Simulation summary

formula & space group & case & functional & remark & result & expt. \\
\hline
Mo6W & Fmmm & +2.25% equibiaxial strain in (001) & PBE & - & density of states within about 0.2 eV of the Fermi level 0.567 states/eV per atom & - \\
Ni2PdPt & C2/m & +2% [100] uniaxial strain, lateral dimensions fixed & BLYP & - & density of states within about 0.2 eV of the Fermi level 1.633 states/eV per atom; mean Fermi velocity 2.326 10⁵ m/s; spin polarisation near the Fermi level -75.58 %; largest spin moment on one atom 0.831 μB; energy relative to the unstrained cell 4.697 meV/atom; uniaxial stress, positive in tension 4.728 GPa & - \\
PbAg2AsI & P3m1 & - & PBEsol & without LO-TO splitting & top optical phonon 193 cm⁻¹ & - \\
Au2Rb5CsGe8 & Pmm2 & -2.4% equibiaxial strain in (001) & PBEsol & - & lattice constant a 6.782 Å; lattice constant b 12.02 Å; lattice constant c 6.140 Å; density 5.095 g/cm³; mean distance to the nearest neighbour 2.864 Å; shortest distance from Cs to its first shell of neighbours 3.480 Å & - \\
MgSc2GeO6 & P21/c & - & MACE-MPA-0 (machine-learned potential) & - & volume 10.3 Å³ per atom & - \\
ZnMgO2 & R-3m & [1-100] axis strained uniaxially by -2% & PET-OMAD-S (machine-learned potential) & without LO-TO splitting & top optical phonon 540 cm⁻¹ & - \\
Zn4SSe2Te & Pm & - & Stillinger-Weber (force field) & - & lowest optical phonon at the zone centre (negative if imaginary) 75.65 cm⁻¹ & - \\
Ag3AsS3 (silver thioarsenite) & R3c & -3.6% equibiaxial strain in (0001) & r2SCAN & doubtful & mean electron mass 0.41 electron masses & - \\
MoWP2As2 & Cm & - & PBE & - & computed band gap 0.00 eV & - \\
NaTaO3 (sodium tantalate) & P4/mbm & at 8 GPa & LDA & - & volume 11.0 Å³ per atom & NaTaO3 (Pnma) at ambient pressure: volume 11.74 Å³/atom (diffraction) \\
SnMo3S8 & Imm2 & - & PBE+D3(BJ) & - & lattice constant a 3.227 Å; lattice constant b 23.83 Å; lattice constant c 5.797 Å; density 4.940 g/cm³; mean distance to the nearest neighbour 2.426 Å & - \\
RhNiCuAl3 & Cmcm & - & r2SCAN & - & density 6.542 g/cm³; mean distance to the nearest neighbour 2.463 Å; lattice constant a 4.251 Å; lattice constant b 8.497 Å; lattice constant c 8.604 Å; mean distance from the Rh site to its 14 nearest neighbours 2.741 Å & - \\
LiAgCl2 & R-3m & - & PBEsol & - & computed smallest direct gap 2.865 eV & - \\
In3Ga2AlP6 & P3m1 & - & PBEsol & - & hole mass (harmonic mean over directions) 0.245 m_e & - \\
Ga2InAs3 & P3m1 & +0.8% equibiaxial strain in (10-10) & GFN1-xTB (tight binding) & - & volume 24.8 Å³ per atom & - \\
wurtzite tin carbide & - & - & PET-OMat-S (machine-learned potential) & - & bulk modulus 120 GPa & - \\
AgKBr2 & P-3m1 & - & LDA & - & volume 26.8 Å³ per atom & - \\
Ge2STe & Cm & -0.75% equibiaxial strain in (100) & PW91 & - & energy relative to the unstrained cell 0.836 meV/atom; mean in-plane stress, positive in tension -0.663 GPa & - \\
AuCaAs & P6_3/mmc & - & PBE0 & - & computed band gap 0.49 eV & - \\
Cu2Ca3O4Cl2 & I4/mmm & [001] axis strained uniaxially by +2.4% & LDA & - & computed band gap 0.00 eV & unstrained Cu2Ca3O4Cl2 (I4/mmm): band gap 1.4 eV (single crystal, 77 K, scanning tunnelling spectroscopy) \\
GaInO3 & Cm & - & PBE & - & mean electron mass 0.18 electron masses & - \\
L11 CuPt & - & [0001] axis strained uniaxially by -2% & PBE & - & lattice constant a 2.755 Å; lattice constant c 12.70 Å; density 15.44 g/cm³; mean distance to the nearest neighbour 2.647 Å; shortest distance from Cu to its first shell of neighbours 2.647 Å; longest distance from Cu to its first shell of neighbours 2.755 Å & unstrained CuPt (L1_1 (rhombohedral, ordered), R-3m): a = 2.7, c = 12.9 Å; unstrained CuPt (rhombohedral mineral, R-3m): density 15.63 g/cm³ (calculated from X-ray cell) \\
Bi2O3 (bismuth oxide) & Fd-3m & (111) biaxial strain, ε_∥ = +1%, ε_⊥ = 0 & HSE06@PBE & - & computed smallest direct gap 4.097 eV & unstrained Bi2O3 (β, tetragonal, P-421c): band gap 2.58 eV \\
beta-bismuth monoiodide & C2/m & (001) biaxial strain, ε_∥ = +4.5%, ε_⊥ = 0 & PET-MAD-S 1.6+D3(BJ) (machine-learned potential) & - & energy relative to the unstrained cell 15.91 meV/atom; mean in-plane stress, positive in tension 1.186 GPa & - \\
Ni4TmB & P6/mmm & - & PBE & - & volume 12.2 Å³ per atom & volume 12.28 Å³/atom (diffraction) \\
SnGe7 & Pmm2 & - & rev-vdW-DF2 & doubtful: it includes the strain energy of another functional's geometry & energy of formation 0.05 eV per atom & - \\
Al2TeSe & R3m & - & PET-OMAD-S+D3(BJ) (machine-learned potential) & - & lowest optical phonon at the zone centre (negative if imaginary) 21.59 cm⁻¹ & - \\
2H-germanium & - & - & HSE06 & - & computed band gap 0.40 eV & - \\
2H-silicon carbide & - & - & PBE0 & - & computed smallest direct gap 5.757 eV & SiC (3C, F-43m): smallest direct gap 6.0 eV (298 K) \\
SnGeO4 & - & sheet, +0.8% uniaxial strain along a shortest lattice vector & HSE06 & - & ionization potential 9.69 eV & - \\
HfZrSi2O8 & C2/m & - & r2SCAN & - & mean distance from the Si site to its 7 nearest neighbours 2.272 Å & - \\
Cd2SeSO8 & Pm & +2% equibiaxial strain in (001) & HSE06@PBE & - & computed band gap 3.89 eV & - \\